crystal; symmetry; system; method; remark; result; observed
YSc2InN4; #25; under biaxial strain of +1% in the (001) plane; PET-OMAD-S (machine-learned potential); -; average volume per atom 12.5 Å³ per atom; -
Ge3C; #156; -; rSCAN; -; N(E) within ~0.2 eV of EF 0.085 states/eV per atom; -
In2SnSiO7; Cm; -; SevenNet-l3i5 (machine-learned potential); -; "Hill-averaged shear modulus GH 43.41 GPa; E_VRH 114.6 GPa; Poisson's ratio (Voigt–Reuss–Hill average) 0.320; longitudinal wave speed cL in a polycrystal 5.553 km s⁻¹; transverse sound velocity vt of the polycrystalline aggregate 2.855 km s⁻¹; Debye temperature derived from elastic moduli 396.4 K"; -
TaCrN2; #156; magnetic ordering: ferromagnetic; DFT (PBEsol); -; "N(E) within ~0.4 eV of EF 0.544 states/eV per atom; spin polarization near the Fermi level -7.75 %; highest spin magnetic moment among all atomic sites 1.455 μ_B"; -
Cs2TeSe2; #36; +1.6% [010] uniaxial strain, lateral dimensions fixed; DFT (PBE); -; "harmonic mean of the directional hole effective masses 1.623 m₀; ΔE vs. the undeformed cell 0.476 meV atom⁻¹; longitudinal stress in uniaxial tension (+) or compression (−) 0.350 GPa"; -
Nd2Mn12As7; #147; -; DFT (PBE); -; average volume per atom 15.3 Å³ per atom; -
GeSb2Se2Te2; -; sheet, uniaxial ΔL/L0 = +2% along the in-plane direction orthogonal to a shortest lattice vector; rVV10; doubtful; E_vac − E_VBM 4.57 eV; -
AgCuCl2; #166; -; PET-MAD-S 1.6 (machine-learned potential); -; "C11 33.05 GPa; C12 80.10 GPa; C13 53.58 GPa; C33 78.84 GPa; C44 3.74 GPa"; -
Ca4Mg7Zn; Amm2; -; rSCAN; -; calculated band-gap energy 0.00 eV; -
In2BAlAs4; #156; -; PET-OMat-S (machine-learned potential); -; "Hill-averaged shear modulus GH 27.49 GPa; E_VRH 71.66 GPa; C11 88.26 GPa; C12 42.91 GPa; C13 38.08 GPa; C33 140.8 GPa"; -
B27 iron monoboride; -; under biaxial strain of +2.4% in the (001) plane; DFT (PBE); -; "lattice parameter a 5.540 Å; unit cell dimension b 3.017 Å; c lattice constant 3.928 Å; density ρ 6.744 g/cc; average nearest-neighbour interatomic distance 1.967 Å; shortest B nearest-neighbour distance 1.812 Å"; "FeB (Pnma): a = 5.505 Å (powder XRD, on the paper's own axes); unstrained FeB (Pnma): density = 6.71 g/cm³ (X-ray density)"
ScSbSeTe2; -; sheet; DFT (PBE); -; harmonic mean of the directional hole effective masses 0.409 m₀; -
zirconium tetrachloride; #13; 4 GPa; DFT-LDA; -; effective mass of electrons 1.10 m₀; -
LiV3Zn2O8; #12; -; PBE+U; -; highest spin magnetic moment among all atomic sites 1.840 μ_B; -
α′-Ag3In; #221; under biaxial strain of -0.8% in the (111) plane; PBE+D3(BJ); -; "Fermi velocity averaged over the Fermi surface 12.13 10⁵ m/s; direction-averaged in-plane stress σip (positive for tension) -0.804 GPa"; -
InSbTe3; C2/m; -; PBE+D3(BJ); -; formation energy from the elements -0.19 eV/atom; -
ordered VS0.5Se1.5; #156; under biaxial strain of +1% in the (0001) plane; PBE+D3(BJ); -; "lattice parameter a 3.288 Å; c lattice constant 12.05 Å; density ρ 5.458 g/cc; average nearest-neighbour interatomic distance 2.443 Å; shortest V nearest-neighbour distance 2.357 Å; maximum distance from V to its first-shell neighbors 2.505 Å"; -
MnB2; P6/mmm; -3.6% biaxial strain in the (11-20) plane; DFT (PBE); not the ground state; "N(E) within ~0.2 eV of EF 0.305 states/eV per atom; Fermi velocity averaged over the Fermi surface 5.108 10⁵ m/s; spin polarization near the Fermi level -1.86 %; highest spin magnetic moment among all atomic sites 1.566 μ_B; ΔE vs. the undeformed cell 36.55 meV atom⁻¹; direction-averaged in-plane stress σip (positive for tension) -23.39 GPa"; unstrained MnB2 (P6/mmm): ordered moment = 2.6 μB (powder, for Mn, neutron diffraction)
hexagonal dicobalt germanide; #194; 10 GPa; SCAN; -; calculated band-gap energy 0.00 eV; Co2Ge (hexagonal, P63/mmc) at ambient pressure: band gap = 0 eV (metallic, no gap)
In2AlP2As; P3m1; -; GW (G0W0@PBE); -; calculated band-gap energy 0.89 eV; -
BaSrRu2O6; #225; -; DFT (PBE); -; formation energy from the elements -1.87 eV/atom; -
double perovskite Sr2AlTaO6; Fm-3m; -; SCAN; -; calculated minimum direct energy gap 4.006 eV; -
ordered Si2.5Ge0.5Sb4; #6; -; DFT (PBEsol); -; "density ρ 4.464 g/cc; average nearest-neighbour interatomic distance 2.624 Å; lattice parameter a 10.80 Å; unit cell dimension b 4.323 Å; c lattice constant 10.82 Å; conventional-cell β 119.1 degrees"; -
TaMoN2; P3m1; +1% uniaxial strain along [0001]; DFT (PBEsol); -; calculated band-gap energy 0.00 eV; -
Sn3STe2; #164; uniaxially strained by -2% along [0001]; SevenNet-0 (machine-learned potential); -; average volume per atom 29.9 Å³ per atom; -
CaSrNF; #160; under biaxial strain of +1% in the (0001) plane; DFT (PBEsol); without LO-TO splitting; highest Γ-point phonon frequency 442 cm⁻¹; -
HfTi2SiO8; #12; -; vdW-DF-C09; doubtful: it includes the strain energy of another functional's geometry; formation energy from the elements -3.29 eV/atom; -
μ-Nb6Co7; R-3m; +2% biaxial strain in the (0001) plane; DFT (PBEsol); -; "N(E) within ~0.4 eV of EF 1.240 states/eV per atom; spin polarization near the Fermi level -5.76 %; highest spin magnetic moment among all atomic sites 1.003 μ_B; ΔE vs. the undeformed cell 12.57 meV atom⁻¹; direction-averaged in-plane stress σip (positive for tension) 7.849 GPa"; -
SnSiO4; P-421m; on the lattice of SnGeO4; DFT (PBEsol); -; "harmonic mean of the directional hole effective masses 1.614 m₀; Hill-averaged shear modulus GH 101.8 GPa; E_VRH 245.2 GPa; C11 196.2 GPa; C12 59.07 GPa"; -
InGa3TeSe3; #156; -; PBE0@PBE; -; calculated band-gap energy 1.66 eV; -
rock-salt yttrium nitride; #225; under biaxial strain of +0.8% in the (001) plane; PBE0; -; calculated minimum direct energy gap 2.312 eV; unstrained YN (Fm-3m): smallest direct gap = 1.45 eV (powder, optical absorption edge)
HfZr2Ta2N5; R-3m; -; PET-MAD-S 1.6 (machine-learned potential); -; "Hill-averaged shear modulus GH 110.8 GPa; E_VRH 288.2 GPa; C11 381.5 GPa; C12 151.5 GPa; C13 189.7 GPa; C33 340.8 GPa"; -